Computed values

At the PBEsol level, rocksalt MgS (No. 225) (+2% axial strain in the [001] direction) shows a Hill-averaged shear modulus G_H of 53.08 GPa, a Young's modulus (Voigt–Reuss–Hill average) of 128.7 GPa, an energy relative to the unstrained structure of 2.672 meV/atom, a uniaxial stress (+ tensile, − compressive) of 2.425 GPa and a Hill-averaged Poisson ratio of 0.212. According to PBE, Cu3Au-type Pt3Sn has a cell volume per atom of 17 A^3/atom. In the lab, Pt3Sn (Pm-3m) shows a volume of 16.00 Å³/atom (diffraction). At the PBEsol level, K2MgC2O6 (R-3m) shows a formation enthalpy of -2.0 eV atom⁻¹. According to PET-OMat-S (machine-learned potential), zincblende ZnS has a direction-averaged lattice contribution to the thermal conductivity at 300 K of 33.93 W m⁻¹ K⁻¹ and a mean phonon thermal conductivity κ_ph at 300 K, excluding phonon-isotope scattering of 37.89 W m⁻¹ K⁻¹. As measured, ZnS (F-43m) has a thermal conductivity of 26.4 W/(m K) (zincblende, 273 K, mineral). According to PBEsol, NbSiAs (No. 129) ((001)-plane biaxial strain: -1.2%) has a lattice strain Δd/d_0 of the (001) planes of 0.611 %. At the PET-MAD-S 1.6 (machine-learned potential) level, intermetallic MoPd3 (No. 139) shows an incompressibility of 188 GPa. At the PBE level, SnGeO4 (No. 65) shows a cell volume per atom of 11 A^3/atom. According to PBEsol, delafossite CuAlO2 (R-3m) has a unit-cell edge length a of 2.850 angstrom, a cell length c of 16.93 angstrom, a D_calc of 5.124 g/cc and a mean NN distance of 1.868 angstrom. Measurements on CuAlO2 (R-3m) find a = 2.858, c = 16.929 Å (powder X-ray diffraction) and a density of 5.06 g/cm³ (delafossite). At the PBEsol level, Ca4Te3S (Pm-3m) shows a m_e* of 0.34 mₑ. At the PBEsol level, tantalum vanadium tungsten carbide (Ta2VWC2) (No. 156) shows a cell volume per atom of 13 A^3/atom. At the PBEsol level, tantalum silicide (Ta2Si) (No. 140) shows a unit-cell edge length a of 6.139 angstrom, a cell length c of 5.037 angstrom, a D_calc of 13.65 g/cc and a mean NN distance of 2.586 angstrom. When it is measured, a = 6.145, c = 5.029 Å (tetragonal) and the density is 13.54 g/cm³ (tetragonal, X-ray density). At the PBEsol level, half-Heusler TiPdGe (under 20 GPa) shows a cell volume per atom of 15 A^3/atom. Measurements on TiPdGe (P-62m) at ambient pressure find a volume of 15.52 Å³/atom (293 K, diffraction). At the PBEsol level, scandium indium nitride (ScInN2) (No. 123) ((001)-plane biaxial strain: -1%) shows an energy relative to the unstrained structure of 2.968 meV/atom and an average in-plane normal stress (+ tensile, − compressive) of -3.885 GPa. At the LDA level, intermetallic MoNiAl2 (No. 225) (remark: without LO-TO splitting) shows a highest-frequency Γ mode without LO–TO splitting of 333 1/cm. At the HSE06@PBE level, indium aluminum nitride (InAlN2) (No. 156) ((0001)-plane biaxial strain: +0.8%) shows a calculated direct band gap of 2.050 eV. When Al0.5In0.5N (alloy, wurtzite, P63mc) is measured, the optical gap is 2.56 eV (film, sputtered on sapphire, degenerate n-type 10^20-10^21 cm-3, Burstein-Moss shifted). According to MACE-MPA-0 (machine-learned potential), antifluorite Mg2Sn (Fm-3m) (at 1 GPa) has a cell volume per atom of 25 A^3/atom. Experimentally, Mg2Sn (Fm-3m) at ambient pressure has a volume of 25.80 Å³/atom (diffraction).